DFT results

compound, space group, case, lab value, functional, remark, result
ordered Cd0.5Zn0.5Se0.5Te0.5, P3m1, under uniaxial strain of +2.4% in the [11-20] direction, -, PET-OMAD-S (machine-learned potential), without LO-TO splitting, highest optical phonon frequency at Γ 182 cm^-1
L12 CrPt3, Pm-3m, -, volume 14.52 Å³/atom (diffraction), SevenNet-0 (machine-learned potential), -, mean atomic volume 15.1 Å³ per atom
ordered Sn0.1Si0.4Ge0.5, R3m, -1% (0001) biaxial strain, -, DFT-PBEsol, -, density of states within about 0.2 eV of the Fermi energy 0.089 states/eV per atom; strain energy 2.279 meV atom⁻¹; mean in-plane stress σ_∥ (positive = tensile) -1.625 GPa
ordered SnS0.5Se0.5, P4/mmm, -, -, DFT (r2SCAN), -, isotropic shear modulus μ (Hill approximation) 31.95 GPa; polycrystalline Young's modulus (Hill) 80.34 GPa; elastic stiffness constant C11 96.03 GPa; elastic stiffness constant C12 56.11 GPa; elastic stiffness constant C13 13.62 GPa; elastic stiffness constant C33 138.2 GPa
Cs5Fe3O6, I-42d, -, -, PBE+U, -, largest local magnetic moment (spin contribution) 4.110 μB
ScGe2SbTe5, P3m1, +0.75% (0001) biaxial strain, -, DFT (LDA), -, conduction-band effective mass 0.27 m_0
HfReS2Se2, P-6m2, +3.6% (0001) biaxial strain, -, DFT (LDA), -, density of states within about 0.2 eV of the Fermi energy 0.378 states/eV per atom
ordered MgS0.8Te0.2, R3m, -, -, DFT-PBEsol, -, density 2.567 g/cm³; mean distance to the closest neighbouring atom 2.473 Å; cell length a 4.095 Å; c lattice constant 50.44 Å; average distance from the Mg site to its 4 nearest neighbors 2.518 Å
YSc2In3N6, C2/m, +0.5% (010) biaxial strain, -, DFT-PBE, doubtful, conduction-band effective mass 0.21 m_0
MoCrC2S2, P2/m, -, -, DFT (LDA), doubtful: it includes the strain energy of another functional's geometry, ΔE_f 0.31 eV atom⁻¹
ScAlTa2O8, P2, -, -, rSCAN, -, ΔE_f -3.37 eV atom⁻¹
K2LiOs2O6, R-3, -, -, SevenNet-l3i5 (machine-learned potential), -, isotropic shear modulus μ (Hill approximation) 24.12 GPa; polycrystalline Young's modulus (Hill) 64.60 GPa; elastic stiffness constant C11 112.5 GPa; elastic stiffness constant C12 59.13 GPa; elastic stiffness constant C13 36.31 GPa; elastic stiffness constant C33 116.6 GPa
ScGe2BiO6, Amm2, -, -, SevenNet-0 (machine-learned potential), -, mean atomic volume 15.3 Å³ per atom
K3NaCu4Mo4N8, I-4m2, at 3 GPa, -, RPBE, -, calculated band gap 0.00 eV
WMo2, P-3m1, +2.4% (0001) biaxial strain, -, AM05, -, density of states within about 0.2 eV of the Fermi energy 0.583 states/eV per atom; average electron speed at the Fermi level 7.031 10⁵ m/s
ordered CuAl0.5Ga0.5S2, I-4, "ε_biax = -3% in the (001) plane, all other strains zero", -, DFT-PBE, -, min. optical phonon freq. at Γ (imag. as negative) 77.13 cm^-1; mean high-frequency relative permittivity 7.487; static refractive index n(0) averaged over directions 2.736
ZrMoN2, P-6, -, -, SevenNet-l3i5 (machine-learned potential), without LO-TO splitting, highest optical phonon frequency at Γ 652 cm^-1
Na2Mn2AsBi, P4mm, -, -, DFT-PBE, -, ΔE_f -0.12 eV atom⁻¹
Ge7Si, C2/m, -0.5% biaxial strain in the (001) plane, -, DFT-PBEsol, -, calculated direct band gap 0.161 eV
Hf6CN3, Pm, +0.75% (100) biaxial strain, -, DFT (r2SCAN), -, largest Hf–ligand distance in the first coordination shell 2.304 Å; relative change in the (100) interplanar spacing -0.333 %
Pb3SnTi2O9, Cmmm, -, -, MACE-MPA-0+D3(BJ) (machine-learned potential), without LO-TO splitting, highest optical phonon frequency at Γ 791 cm^-1
Cs2PbSnCl6, P4/mmm, -, -, DFT-PBE, -, ΔE_f -1.54 eV atom⁻¹
Au2PbS3, Cc, "+1% strain along [010], no Poisson relaxation", -, PBE+D3, -, calculated band gap 0.35 eV
FeCo4Ni3, P-4m2, -, -, DFT-PBE, -, mean atomic volume 11.0 Å³ per atom